DFT results

r2SCAN+D4 run on monoclinic NaSbO2 [C2/c] finished: lowest zone-center optical phonon frequency (negative if imaginary) = 60.17 cm^-1, direction-averaged optical dielectric constant = 4.183, isotropically averaged refractive index n(λ → ∞) = 2.045
OFR2 run on tetragonal CuHf2Bi3 [P-4m2] finished: formation enthalpy = -0.10 eV per atom
SevenNet-0 (machine-learned potential) run on rhombohedral CdB2TiO6 [R-3] finished: mean atomic volume = 10.5 A^3/atom
PBEsol run on AgAlCl4 [I-4] (remark: doubtful: two programs disagree under PBEsol) finished: harmonic mean of the directional hole effective masses = 3.491 m_0
r²SCAN run on tetragonal Ta3Fe [P4/mmm] finished: magnetic moment = 0.15 μB per atom
PBEsol run on monoclinic Ga2Al2As3Sb [C2] finished: harmonic mean of the directional hole effective masses = 0.139 m_0, Voigt–Reuss–Hill shear modulus = 37.77 GPa, polycrystalline Young's modulus (Hill) = 95.02 GPa, Hill-averaged Poisson ratio = 0.258, empirical-model Hv = 5.703 GPa
HSE06 run on rhombohedral Pd3SnSe5 [R3] finished: theoretical E_gap = 0.00 eV
B1WC run on rhombohedral LiAuH2 [R-3m], uniaxial strain ε = -3% along [0001] finished: theoretical E_gap = 1.13 eV
r²SCAN run on antifluorite Rb2O [Fm-3m] finished: mean atomic volume = 25.7 A^3/atom [experiment: volume = 25.52 Å³/atom (diffraction)]
r²SCAN run on orthorhombic SnGe2 [Pnnm] (remark: without LO-TO splitting) finished: highest phonon wavenumber at q = 0 (without LO–TO splitting) = 238 cm^-1
HSE06+BSE run on rhombohedral LaHBr2 [R3m] (remark: doubtful) finished: exciton binding energy (lowest direct state) = 0.830 eV, optical gap (lowest bright exciton) = 4.184 eV, refractive index n at 589 nm with electron-hole interaction = 2.193
PBEsol run on rhombohedral RbYS2 [R-3m], P = 2 GPa finished: lattice parameter a = 3.967 Å, c-axis lattice parameter = 22.38 Å, crystallographic density Dx = 3.897 g/cm^3, average distance from each atom to its closest neighbor = 2.845 Å, shortest S nearest-neighbour distance = 2.720 Å, longest S bond length in the first coordination shell = 2.720 Å [experiment: RbYS2 (R-3m) at ambient pressure: a = 4.044, c = 22.827 Å (302 K, diffraction)]
MACE-MPA-0+D3(BJ) (machine-learned potential) run on Zn4SSe2Te [Pmm2] (remark: without LO-TO splitting) finished: highest phonon wavenumber at q = 0 (without LO–TO splitting) = 288 cm^-1
HSE06 run on cubic Mo4GeSn3 [P-43m] finished: formation enthalpy = 1.47 eV per atom
r²SCAN run on monoclinic TaCoRh [C2/m], -0.5% (001) biaxial strain (remark: without LO-TO splitting) finished: highest phonon wavenumber at q = 0 (without LO–TO splitting) = 259 cm^-1
SCAN+rVV10 run on rhombohedral RbRhF6 [R-3m] finished: formation enthalpy = -2.11 eV per atom